| formula | symmetry | system | theory | result | experimental value |
|---|---|---|---|---|---|
| Gd2NBr2 | P-3m1 | - | r2SCAN+rVV10 | shear modulus 22 GPa; Young's modulus (Y) 57 GPa | - |
| AlTi7N8 | Fm-3m | - | r2SCAN meta-GGA | bulk modulus K 293 GPa | - |
| Cu2ZnSiTe2Se2 | C2 | carriers: holes | HSE06 hybrid DFT | hole mass mh along the lowest-mass direction with the HSE06 hybrid functional 0.21 m_e; maximum effective mass of holes over all directions with the HSE06 hybrid functional 1.15 m_e; assured hole density-of-states effective mass (HSE06) 0.43 m_e; hole Fermi surface complexity factor (HSE06) 1.1; assured hole Fermi surface complexity factor (HSE06) 1.1; HSE06 minimum direct VB1–VB2 splitting near the VBM 0.07 eV | - |
| Fe5Al4Si | P4/mmm | - | r2SCAN meta-GGA | shear modulus 100 GPa; Young's modulus (Y) 249 GPa | - |
| MgZn3Te4 | I-42m | - | HSE06+D3 | computed direct band gap 2.59 eV; computed E_gap with SO coupling 2.28 eV; mass per unit volume 5.30 g/cm³; E_hull (compound itself excluded from the hull) 29 meV atom⁻¹ | MgZn3Te4 (alloy, F-43m): band gap = 2.4 eV (UV-vis-NIR transmittance) |
| BiSc7Al24N32 | Cmm2 | - | r2SCANh | magnetic moment 0.00 μ_B/atom | - |
| Hf3GaN (010) | Cmcm | - | r2SCAN meta-GGA | WF 4.93 eV | - |
| Ag2CdIn2S5 | C222_1 | - | r2SCAN meta-GGA | shear modulus 15 GPa; Young's modulus (Y) 42 GPa | - |